First-principles data

Ag2CdSe4Si (space group Pmn21, orthorhombic) by HSE06 => theoretical electronic band gap 1.5 eV
spinel GeMg2O4, start: r²SCAN by GW (G0W0@r2SCAN) => theoretical electronic band gap 6.5 eV [experimental value: GeMg2O4 (spinel, Fd-3m): optical gap = 5.1 eV (film, spectroscopic ellipsometry)]
Mg8O32P8Sr3V (space group P-3, trigonal) by PBE0 => theoretical electronic band gap 4.0 eV
Se4TeZn5 (space group I-4, tetragonal) by r²SCAN => theoretical electronic band gap 1.8 eV
Mg15SnGe8Si8N32 (space group P1), start: r²SCAN by GW (G0W0@r2SCAN) => theoretical electronic band gap 2.2 eV
Bi4Nd3Ni3 (space group I-43d, cubic) by r²SCAN (remark: 4f levels left out) => theoretical electronic band gap 0.0 eV
Te2SO7 (space group Pmn21) by HSE06 => theoretical electronic band gap 5.0 eV
AgBSe2 (space group I-42d), start: r²SCAN by GW (G0W0@r2SCAN) => theoretical electronic band gap 2.8 eV
Bi2Mg4O9 (space group P-3c1, trigonal) by DD-RSH-CAM with spin-orbit coupling => theoretical electronic band gap 4.0 eV
CaHPO4 (space group P1) by HSE06 => theoretical electronic band gap 7.4 eV
Ag2Ga2Se3Te (space group C2, monoclinic) by an optimally tuned hybrid with spin-orbit coupling => theoretical electronic band gap 1.5 eV
HfMg4N4 (space group Cmcm, orthorhombic) by HSE06 => theoretical electronic band gap 2.9 eV
Ag3AsO4 (space group P-43n, cubic) by HSE06 => theoretical electronic band gap 1.3 eV [experimental value: band gap = 1.55 eV (powder, diffuse reflectance)]
N2O3Zr3 (space group Cmcm, orthorhombic) by HSE06 => theoretical electronic band gap 4.1 eV
HfNdO6Sb (space group P312, trigonal) by HSE06 (remark: 4f levels left out) => theoretical electronic band gap 5.2 eV
FeV2S4 (space group C2/m) by r²SCAN => theoretical electronic band gap 0.0 eV
Ba8O47Pt8STe8 (space group P1, triclinic) by r2SCANh => theoretical electronic band gap 3.3 eV
NaGdBr4 (space group P2/c) by HSE06 => theoretical electronic band gap 5.0 eV
InSe3Y (space group R3m, rhombohedral) by HSE06 => theoretical electronic band gap 1.5 eV
Br2HfSe2 (space group C2/m, monoclinic) by r2SCAN+rVV10 => theoretical electronic band gap 1.3 eV
NaBa2InO4 (space group P4/mmm) by r²SCAN => theoretical electronic band gap 0.8 eV
BiPtS (space group P213, cubic) by HSE06 with spin-orbit coupling => theoretical electronic band gap 0.0 eV
Mg5S4Se (space group I4/mmm, tetragonal) by r2SCANh => theoretical electronic band gap 3.8 eV
MnPb4Sn11Te16 (space group Cm, monoclinic) by HSE06 => theoretical electronic band gap 0.3 eV
SeSi2 (space group Cmcm, orthorhombic) by HSE06 => theoretical electronic band gap 0.5 eV
Ag2Ba2HfSe5 (space group C2/m, monoclinic) by HSE06 => theoretical electronic band gap 0.9 eV
AcN (space group P63mc, hexagonal) by HSE06 => theoretical electronic band gap 0.9 eV
Ti4MnBi2 (space group I4/mcm) by r²SCAN => theoretical electronic band gap 0.0 eV [experimental value: band gap = 0 eV (a metal, no gap)]
Cd16PbSe32Zn15 (space group I-4m2, tetragonal) by HSE06 => theoretical electronic band gap 1.4 eV
Fe2Li3Mn4O12 (space group P-1, triclinic) by HSE06 => theoretical electronic band gap 1.9 eV
CuNaSe3Zr (space group Pnma, orthorhombic) by r2SCAN+rVV10 => theoretical electronic band gap 0.5 eV [experimental value: optical gap = 1.0 eV (at an unstated temperature, by diffuse reflectance, on a powder)]
RbWCl6 (space group C2/c) by r²SCAN => theoretical electronic band gap 0.2 eV